First-principles data

We ran DFT (PBE) on Hg2MgN2 in I4/mcm (remark: doubtful) and found that its lattice parameter c is 6.408 angstrom.

When Ge3Si3N8 in P-6 (-2% uniaxial strain along [11-20]) is calculated with DFT (PBEsol), the lattice parameter c is 3.001 angstrom, the crystal density is 4.360 g/cc, the average nearest-neighbour interatomic distance is 1.761 angstrom, the min. N–1NN distance is 1.726 angstrom, the maximum first-shell bond length around nitrogen is 1.854 angstrom and the average lateral strain is 0.571 %.

We ran DFT (PBE) on Ba2O6SnTi in P4/mmm ((100) biaxial strain, ε = -0.8%) and found that its lattice parameter c is 8.105 angstrom, its crystal density is 6.544 g/cc, its average nearest-neighbour interatomic distance is 2.174 angstrom, its min. Ti–1NN distance is 1.948 angstrom, its maximum first-shell bond length around titanium is 2.065 angstrom and its lattice strain perpendicular to the (100) planes is 0.563 %.

We ran DFT (PBEsol) on Ru2Ta3 in P4/mmm ((100) biaxial strain, ε = -1%) and found that its lattice parameter c is 15.52 angstrom, its crystal density is 15.56 g/cc, its average nearest-neighbour interatomic distance is 2.736 angstrom, its min. Ru–1NN distance is 2.714 angstrom, its maximum first-shell bond length around ruthenium is 3.248 angstrom and its lattice strain perpendicular to the (100) planes is 1.994 %.

We ran DFT (PBEsol) on C2MoSi in P6_3mc ((10-10) biaxial strain, ε = +1%) and found that its lattice parameter c is 11.23 angstrom, its crystal density is 5.278 g/cc, its average nearest-neighbour interatomic distance is 1.931 angstrom, its min. Si–1NN distance is 1.872 angstrom, its maximum first-shell bond length around silicon is 1.962 angstrom and its lattice strain perpendicular to the (10-10) planes is -0.692 %.

We ran DFT (PBE) on Fe3Ni2 in P4/mmm ((100) biaxial strain, ε = +0.75%) and found that its lattice parameter c is 18.39 angstrom, its crystal density is 8.201 g/cc, its average nearest-neighbour interatomic distance is 2.491 angstrom, its min. Ni–1NN distance is 2.491 angstrom, its maximum first-shell bond length around nickel is 2.534 angstrom and its lattice strain perpendicular to the (100) planes is -0.361 %.

In experiments on unstrained PtTe2 (CdI2 type, P-3m1), a = 4.018, c = 5.212 Å. In experiments on unstrained PtTe2 (moncheite, P-3m1), the density is 10.16 g/cm³. When moncheite (platinum ditelluride) ((10-10) biaxial strain, ε = -1%) is calculated with PBE+D3(BJ), the lattice parameter c is 5.050 angstrom, the crystal density is 10.45 g/cc, the average nearest-neighbour interatomic distance is 2.696 angstrom, the min. Te–1NN distance is 2.696 angstrom, the maximum first-shell bond length around tellurium is 2.707 angstrom and the lattice strain perpendicular to the (10-10) planes is 0.740 %.

We ran DFT (PBE) on Al2In3N6Sc in P31m (-2.4% uniaxial deformation along [11-20]) and found that its lattice parameter c is 5.518 angstrom, its crystal density is 5.317 g/cc, its average nearest-neighbour interatomic distance is 1.994 angstrom, its min. N–1NN distance is 1.889 angstrom, its maximum first-shell bond length around nitrogen is 2.201 angstrom and its average lateral strain is 0.736 %.

When AlGaIn2Sb4 in R3m (-1.5% uniaxial deformation along [11-20]) is calculated with DFT (PBE), the lattice parameter c is 44.70 angstrom, the crystal density is 5.114 g/cc, the average nearest-neighbour interatomic distance is 2.734 angstrom, the min. Sb–1NN distance is 2.691 angstrom and the maximum first-shell bond length around antimony is 2.869 angstrom.

When CdO2Pb in P4/nmm is calculated with r2SCAN+rVV10 (remark: doubtful: two programs disagree under rev-vdW-DF2), the lattice parameter c is 7.910 angstrom.

Experimentally, unstrained BN (c-BN, F-43m) has a density of 3.487 g/cm³ (298 K). Experimentally, unstrained BN (α, hexagonal, P-6m2) has a = 2.504, c = 6.661 Å. We ran rev-vdW-DF2 on BN in P-6m2 (+0.5% uniaxial strain along [11-20]) and found that its lattice parameter c is 6.478 angstrom, its crystal density is 2.322 g/cc, its average nearest-neighbour interatomic distance is 1.450 angstrom, its min. N–1NN distance is 1.450 angstrom, its maximum first-shell bond length around nitrogen is 1.454 angstrom and its average lateral strain is -0.059 %.

Experimentally, unstrained BaFe2P2 (I4/mmm) has a = 3.84, c = 12.442 Å (diffraction). We ran DFT (PBEsol) on BaFe2P2 in I4/mmm ((100) biaxial strain, ε = -1%) and found that its lattice parameter c is 12.01 angstrom, its crystal density is 6.012 g/cc, its average nearest-neighbour interatomic distance is 2.400 angstrom, its min. Fe–1NN distance is 2.178 angstrom, its maximum first-shell bond length around iron is 2.193 angstrom and its lattice strain perpendicular to the (100) planes is 0.660 %.